DFT results

Formula & Space group & System & Method & Remark & Volume [Å³ per atom] & measured \\
\hline
TiSiC2 & P-4m2 & +2% uniaxial strain along [001] & DFT-r2SCAN & - & 11.8 & - \\
Mg$_{2}$CdHgSe$_{4}$ & Pm, No. 6 & +1% biaxial strain in the (100) plane & DFT-r2SCAN & - & 29.2 & - \\
Ru$_{3}$HgSiGe & I4/mmm, No. 139 & - & DFT-HSE06 & - & 14.1 & - \\
Pt5Au & P4/mmm & - & MACE-MPA-0 (machine-learned potential) & - & 16.1 & - \\
V$_{5}$Fe & Cmmm, No. 65 & - & DFT-PBEsol & - & 12.3 & - \\
NaIO$_{3}$ & R3c, No. 161 & - & PET-OMAD-S (machine-learned potential) & - & 15.1 & NaIO3 (Pna21): volume = 14.94 Å³/atom (diffraction) \\
InSe & R-3m, No. 166 & - & PET-OMAD-S+D3(BJ) (machine-learned potential) & - & 27.5 & - \\
SnPb$_{5}$Si$_{2}$ & Amm2, No. 38 & - & DFT-HSE06 & - & 34.6 & - \\
Sn$_{2}$GeSi$_{2}$ & R-3m, No. 166 & - & DFT-PBEsol & - & 25.9 & - \\
AlGaSeS & Pm, No. 6 & - & SCAN+rVV10 & doubtful: the cell isn't fully relaxed & 23.4 & - \\
MgAsSe$_{2}$Br & C2/m, No. 12 & - & PET-OMat-S (machine-learned potential) & - & 26.4 & - \\
Ti$_{8}$Mo$_{2}$NiPt & I4/mmm, No. 139 & - & PET-OMAD-S (machine-learned potential) & - & 15.2 & - \\
TaVPt$_{6}$ & Cmmm, No. 65 & +1.6% biaxial strain in the (001) plane & DFT-r2SCAN & - & 15.5 & - \\
Hf2N2Se & P-3m1 & - & DFT-PBEsol & - & 14.6 & - \\
Sc$_{5}$Co$_{4}$Ni & P4/mmm, No. 123 & - & DFT-r2SCAN & - & 15.5 & - \\
Ba$_{3}$Pd$_{3}$Zn$_{3}$GaSi$_{2}$ & Cm, No. 8 & - & DFT-HSE06 & - & 24.2 & - \\
YAlN$_{2}$ & P3m1, No. 156 & - & DFT-r2SCAN & - & 14.2 & - \\
CaMg$_{2}$H$_{6}$ & P4/mmm, No. 123 & +1.6% biaxial strain in the (110) plane & DFT-r2SCAN & - & 12.0 & - \\
LaSbO4 & I41/a & - & DFT-PBEsol & - & 14.1 & - \\
Sn$_{2}$Si$_{3}$Ge$_{5}$ & R3m, No. 160 & - & DFT-HSE06 & - & 24.2 & - \\
MoRh$_{2}$ & Cmcm, No. 63 & - & DFT-r2SCAN & - & 14.2 & - \\
K$_{2}$RbBiF$_{6}$ & R3, No. 146 & - & MACE-MPA-0 (machine-learned potential) & - & 22.6 & - \\
RuB & P-6m2 & -2% biaxial strain in the (10-10) plane & SG4 & - & 9.6 & - \\
Ba2AlTaO6 & Fm-3m & - & DFT-PBEsol & - & 12.5 & - \\